Q: What does CHGNet 0.3.0 (machine-learned potential) give for Ti$_3$C$_2$Si MAX phase (under biaxial strain of -1.5% in the (0001) plane)?
A: The V/N is 11.9 Å³ per atom.
Measurements on unstrained Ti3C2Si (P63/mmc) find a volume of 11.89 Å³/atom (diffraction).